HMnOCl [Cmc2_1] by PBEsol+U => computed energy band gap 3.36 eV
Cu2InAlSe4 [Fmm2] by HSE => computed energy band gap 1.21 eV
V2Pt3 [Cmcm] by HSE03 => computed energy band gap 0.00 eV
RhTeCl [C2/m] by GW (G0W0@HSE06) => computed energy band gap 1.77 eV; vs experimental value: band gap 0.7 eV (295 K, transmission EELS excitation onset)
Mg2Pb2SnSe5 [I4/mmm] by HSE => computed energy band gap 0.62 eV
Y3PdZn2 [P4/mmm] by PBEsol+DMFT => computed energy band gap 0.00 eV
Sr6Pt2Au [P-31m] by GGA-PBEsol => computed energy band gap 0.00 eV
CdCoSe2 [P-4m2] by r2SCAN+SOC (remark: not the ground state) => computed energy band gap 0.25 eV